Calculated properties

At the HSE06@PBE level, the GeO4Sn (100) surface (space group P-421m) (film 9.2 angstroms in thickness) shows a calculated direct gap Eg,dir of 3.299 eV.
At the PBE+D3(BJ) level, a 2D slab of 3R-molybdenum diselenide (space group R3m) (thickness of 4 layers) shows a calculated direct gap Eg,dir of 1.336 eV. When bulk MoSe2 (2H, P63/mmc) is measured, the smallest direct gap is 1.69 eV (single crystal, 77 K, A exciton series limit, E perpendicular to c, exciton absorption series).
At the GGA-PBE level, the LiNbO3-type lithium tantalate (11-20) surface (film 5.1 angstroms in thickness) shows a calculated direct gap Eg,dir of 3.912 eV. When bulk LiTaO3 (R3c) is measured, the smallest direct gap is 4.9 eV (298 K).
At the PBE+D3(BJ) level, a 2D slab of SSeSn (space group Pm) (layer number N = 1) shows a calculated direct gap Eg,dir of 0.979 eV.
At the GGA-PBE level, the (100) surface of YAgTe2 (space group P-421m) (10.4 Å film) shows a calculated direct gap Eg,dir of 0.577 eV.
According to GGA-PBEsol, the (100) surface of GeSiO4 (space group Cmmm) (9.1 Å film) has a calculated direct gap Eg,dir of 2.546 eV.
According to PBEsol+D3(BJ), AlH3 (space group R-3c) has a calculated direct gap Eg,dir of 2.111 eV. In experiments on it, the optical gap is 3.72 eV (powder, UV-vis diffuse reflectance absorption edge).
According to PBE0@PBE, the (0001) surface of β-Ge3N4 (space group P63/m) (4.6 Å film) has a calculated direct gap Eg,dir of 2.325 eV.
According to HSE06@PBE, a 2D slab of In4SSeTe2 (space group Pm) (thickness of 2 layers) has a calculated direct gap Eg,dir of 1.278 eV.
According to GLLB-SC, a 2D slab of Ge2SSe3Sn2 (space group Pm) (thickness of 2 layers) has a calculated direct gap Eg,dir of 1.485 eV.
At the HSE06@PBE level, MgZnO2 (space group Cm) shows a calculated direct gap Eg,dir of 3.728 eV. In the lab, MgZnO2 (alloy, P63mc) shows a band gap of 4.5 eV (film).
According to LDA, a (001)-oriented film of NaAsF6 (sodium hexafluoroarsenate) (with a thickness of about 8 Å, orientation given in the ordered crystal's own axes) has a calculated direct gap Eg,dir of 5.069 eV.